Simulation summary

| Compound | Symmetry | System | Theory | Calculated E_g [eV] | lab value |
|---|---|---|---|---|---|
| TiRh4 | No. 87 | - | DFT (LDA) | 0.00 | - |
| GeBiTe3 | No. 148 | +3% [1-100] uniaxial strain | DD-r²SCANH | 0.76 | - |
| KRbAl2Te4 | No. 10 | - | HISS+SOC | 2.69 | - |
| ZrSn2S2Se4 | No. 164 | - | HISS | 1.15 | - |
| YGa4AlP6 | P3m1 | - | DFT (r2SCAN) | 1.37 | - |
| molybdenum mononitride (MoN) | No. 189 | - | rVV10 | 0.00 | MoN (hexagonal, ordered, P63mc): band gap 0 eV (a metal, no gap) |
| Cu2SiS3 | No. 36 | - | hybrid DFT (HSE06) | 2.33 | Cu2SiS3 (Cc): band gap 2.56 eV (powder) |
| copper(I) tetracyanoborate (CuBC4N4) | No. 215 | (001) biaxial strain, ε = -0.8% | hybrid DFT (HSE06) | 4.82 | - |